{"compound": "hexagonal MoSeTe", "space_group": "P-6m2", "system": "P replacing Te, 1 in 8", "method": "rev-vdW-DF2", "a-axis lattice constant [Å]": 3.380, "lattice parameter c [Å]": 13.49, "mean dopant–neighbour distance over the 3 closest atoms [Å]": 2.431, "volume change per atom [%]": -2.353}
{"compound": "melilite-type Ba2ZnGe2O7", "system": "Ga replacing Ge, 1 in 4", "method": "PBEsol", "total magnetic moment per cell [μB]": 0.999, "largest atomic spin magnetic moment [μB]": 0.156}
{"compound": "Heusler Co2MnSi", "method": "PBEsol", "D(E) averaged from about 0.2 eV below to about 0.2 eV above EF [states/eV per atom]": 0.300, "Fermi velocity averaged over the Fermi surface [10⁵ m/s]": 5.189, "spin polarization near the Fermi level [%]": 97.04, "largest atomic spin magnetic moment [μB]": 2.932, "experiment": "ordered moment = 3.6 μB (L21, for Mn)"}
{"compound": "hexagonal MgMn6Sn3Ge3", "space_group": "P-6m2", "method": "LDA", "D(E) averaged from about 0.4 eV below to about 0.4 eV above EF [states/eV per atom]": 0.709, "spin polarization near the Fermi level [%]": -6.14, "largest atomic spin magnetic moment [μB]": 2.198}
{"compound": "rhombohedral Hg5SSe2Te2", "space_group": "R3m", "system": "(11-20) facet, 8.8 Å film", "method": "r2SCAN", "ionization energy [eV]": 5.33}
{"compound": "trigonal W2Mo2SeTe7", "space_group": "P3m1", "system": "In replacing Mo (site 2 of 2), 1 in 6", "method": "rev-vdW-DF2", "substitution energy E_sub [eV]": 3.06}
{"compound": "AlB2-type YB2", "space_group": "P6/mmm", "system": "C substituting for B, 1 in 16", "method": "r2SCAN", "remark": "doubtful", "substitution energy E_sub [eV]": 0.62}
{"compound": "orthorhombic SnGeO4", "space_group": "Cmmm", "system": "Al replacing Ge, 1 in 4", "method": "PBE", "a-axis lattice constant [Å]": 6.540, "unit-cell edge length b [Å]": 6.631, "lattice parameter c [Å]": 3.084, "mean dopant–neighbour distance over the 6 closest atoms [Å]": 1.951, "volume change per atom [%]": -0.115}
{"compound": "MgAgAs-type HfNiSn", "system": "In replacing Sn, 1 in 8", "method": "PBE", "a-axis lattice constant [Å]": 6.122, "mean dopant–neighbour distance over the 4 closest atoms [Å]": 2.672, "volume change per atom [%]": 0.341}
{"compound": "rock-salt HfN", "space_group": "Fm-3m", "method": "r2SCAN", "remark": "doubtful: it includes the strain energy of another functional's geometry", "formation energy [eV/atom]": -1.88, "experiment": "formation enthalpy = -374 kJ/mol (298 K)"}
{"compound": "beta-InSe", "space_group": "P63/mmc", "system": "two-dimensional structure, 1 layer", "method": "r²SCAN+rVV10", "theoretical Eg [eV]": 2.05, "experiment": "bulk InSe (P63/mmc): band gap = 1.34 eV (single crystal, 17 K, optical absorption edge)"}
{"compound": "orthorhombic Ru3Co", "space_group": "Imm2", "method": "PBEsol", "a-axis lattice constant [Å]": 2.662, "unit-cell edge length b [Å]": 8.316, "lattice parameter c [Å]": 4.546, "D_calc [g/cc]": 11.95, "average distance from each atom to its closest neighbor [Å]": 2.561, "min. internuclear distance [Å]": 2.558}
{"compound": "tetragonal GeO2", "space_group": "I41/amd", "system": "(001) facet, 9.1 Å film", "method": "PBE+D3(BJ)", "remark": "doubtful: it includes the strain energy of another functional's geometry", "E_surf [J/m^2]": 1.93}
{"compound": "trigonal Al2AsP", "space_group": "P3m1", "system": "neutral Al vacancy (next to 1 As and 3 P), 32-atom cell", "method": "HSE06", "theoretical max. energy gap near EF [eV]": 1.782, "theoretical HOMO-LUMO energy gap ΔEHL [eV]": 0.000}
{"compound": "NaLiNb2O6", "space_group": "R3", "method": "HSE06@PBE", "theoretical max. energy gap near EF [eV]": 5.079, "theoretical HOMO-LUMO energy gap ΔEHL [eV]": 5.079}
{"compound": "monoclinic Hg2ZnTe3", "space_group": "Cc", "method": "PBEsol", "theoretical Eg [eV]": 0.00}